First-principles data

an estimate of Ce³⁺'s light (PBEsol ΔSCF and a learned potential's force constants) run on triclinic Li4BaSrCaSi2N6 (P1) finished: estimated ΔE_Stokes(Ce³⁺) = 0.47 eV, predicted full width at half maximum of each of the two Ce³⁺ emission sub-bands at 300 K = 285 meV
an estimate of Ce³⁺'s light (r²SCAN+U ΔSCF and a learned potential's force constants) run on trigonal BaSrSF2 (P3m1) finished: estimated ΔE_Stokes(Ce³⁺) = 0.29 eV, predicted full width at half maximum of each of the two Ce³⁺ emission sub-bands at 300 K = 211 meV